{"formula": "La2YMn2O7", "sg": "Cmcm", "xc": "PBE+U", "mean atomic volume [Å³ per atom]": 13.8}
{"formula": "hcp Ag", "case": "hexagonal close-packed starting structure", "xc": "EAM (force field)", "mean atomic volume [Å³ per atom]": 17.1, "experimental value": "volume = 17.81 Å³/atom (diffraction)"}
{"formula": "TaVS5", "sg": "No. 107", "case": "P = 2 GPa", "xc": "MACE-MPA-0 (machine-learned potential)", "remark": "doubtful: it relaxed to a cell whose proportions differ from the given one's by over 8%", "mean atomic volume [Å³ per atom]": 31.3}
{"formula": "Ti3MoAl8", "sg": "No. 38", "case": "[100] axis strained uniaxially by -0.75%", "xc": "MACE-MPA-0 (machine-learned potential)", "mean atomic volume [Å³ per atom]": 15.6}
{"formula": "Ba3GeO5", "sg": "No. 140", "xc": "DFT (PBE)", "mean atomic volume [Å³ per atom]": 17.9}
{"formula": "Mg4ZrTiO8", "sg": "C2/m", "case": "+1.5% uniaxial strain along [001]", "xc": "rigid-ion Morse (force field)", "mean atomic volume [Å³ per atom]": 11.6}
{"formula": "ScPb2NbO6", "sg": "No. 25", "xc": "MACE-MPA-0+D3(BJ) (machine-learned potential)", "mean atomic volume [Å³ per atom]": 14.1}
{"formula": "ScTaO4", "sg": "P-4m2", "xc": "CHGNet 0.3.0 (machine-learned potential)", "mean atomic volume [Å³ per atom]": 10.8}
{"formula": "HfWCSi", "sg": "No. 160", "xc": "DFT (PBEsol)", "mean atomic volume [Å³ per atom]": 14.0}
{"formula": "V2CrAu", "sg": "No. 123", "xc": "DFT (PBEsol)", "mean atomic volume [Å³ per atom]": 13.5}
{"formula": "Y3Sc3AlN7", "sg": "R3m", "xc": "DFT (PBE)", "mean atomic volume [Å³ per atom]": 12.5}
{"formula": "Ti4C3N", "sg": "No. 221", "xc": "DFT-LDA", "mean atomic volume [Å³ per atom]": 9.6}